formula; symmetry; theory; remark; V/N [Å³/atom]; experimental value
monoclinic niobium(IV) oxide; C2/m, #12; MACE-MPA-0 (machine-learned potential); -; 14.0; NbO2 (I41/a): volume = 11.72 Å³/atom (diffraction)
monoclinic Al₆AsN₄P; Cm, #8; MACE-MPA-0 (machine-learned potential); -; 13.4; -
Ge; P63/mmc; DFT (PBEsol); -; 18.5; Ge (Fd-3m): volume = 22.63 Å³/atom (diffraction)
orthorhombic lanthanum tritelluride; Cmcm, #63; PBE+D3(BJ); -; 31.2; -
alpha-ditantalum carbide; -; DFT (PBEsol); -; 13.6; volume = 13.77 Å³/atom (293 K, diffraction)
rhombohedral cadmium dichloride; R3̄m, #166; rev-vdW-DF2; -; 24.9; volume = 24.94 Å³/atom (diffraction)
3R-calcium disilicide; R3̄m, #166; vdW-DF; -; 23.3; CaSi2 (P-3m1): volume = 22.25 Å³/atom (diffraction)
orthorhombic ordered Hf₀.₇₅Zr₀.₂₅O₂; Amm2, #38; DFT (PBEsol); -; 10.9; -
AlB2-type ZrB2; P6/mmm; r2SCAN meta-GGA; -; 10.3; volume = 10.18 Å³/atom (diffraction)
tetragonal B₂BaCu₂O₆; I4/mcm, #140; MACE-MPA-0 (machine-learned potential); not the ground state; 14.8; -
Sr2TeS; P4/mmm; r2SCAN meta-GGA; -; 33.0; -
monoclinic intermetallic AuIn; Pm, #6; PET-MAD-S 1.6 (machine-learned potential); -; 21.9; -
Te; P3121; r2SCAN meta-GGA; -; 35.7; volume = 33.99 Å³/atom (diffraction)
SbBr3; C2/m; PBE+D3(BJ); -; 33.8; SbBr3 (P212121): volume = 34.39 Å³/atom (diffraction)
hexagonal lanthanum oxysulphide; -; DFT (PBEsol); -; 19.3; volume = 19.70 Å³/atom (diffraction)
monoclinic trisilver tetroxide; P2₁/c, #14; CHGNet 0.3.0 (machine-learned potential); -; 13.9; volume = 12.84 Å³/atom (diffraction)
monoclinic BiInSb₂Te₆; Cm, #8; PBE+D3(BJ); -; 31.7; -
rhombohedral ordered Mg₀.₇₅Zn₀.₂₅Se; R3̄m, #166; PET-MAD-S 1.6 (machine-learned potential); -; 20.1; -
trigonal ordered In₀.₅Ga₀.₅Se; P3m1, #156; PET-OMat-S+D3(BJ) (machine-learned potential); -; 26.8; -
ScPb2NbO6; Amm2; r2SCAN meta-GGA; -; 14.0; -
brucite-type H₂O₂Zn; -; PBE+D3(BJ); -; 8.2; H2O2Zn (P212121): volume = 10.72 Å³/atom (298 K, diffraction)
ZrTiO4; I41/a; PET-MAD-S 1.6 (machine-learned potential); -; 10.7; -
tetragonal intermetallic PdZnAl₄; I422, #97; PET-OMat-S (machine-learned potential); -; 16.3; -
tetragonal ordered Hf₀.₂₅Ti₀.₇₅N; P4/mmm, #123; DFT (PBE); -; 10.2; -
cubic cobalt monogermanide; Pm3̄m, #221; DFT (PBEsol); -; 12.0; -
trigonal As₃In₆PSb₂; P31m, #157; DFT (PBEsol); -; 29.7; -
AuIn4; Ccce; PET-OMat-S (machine-learned potential); -; 26.1; -
tetragonal lead tin oxide (PbSnO₂); P4/nmm, #129; PET-MAD-S 1.6+D3(BJ) (machine-learned potential); -; 19.4; -
cubic ordered Zn₀.₇₅Cd₀.₂₅S; P4̄3m, #215; DFT (PBEsol); -; 20.5; -
orthorhombic ordered AlP₀.₂₅As₀.₅Sb₀.₂₅; Cmmm, #65; GFN1-xTB (tight binding); -; 17.0; -
trigonal ordered Zr₀.₇₅Ti₀.₂₅Re₂; P3m1, #156; DFT (PBEsol); -; 16.8; -
tetragonal silicon(IV) oxide; I4₁/amd, #141; r2SCAN meta-GGA; -; 8.5; SiO2 (P3121): volume = 12.58 Å³/atom (diffraction)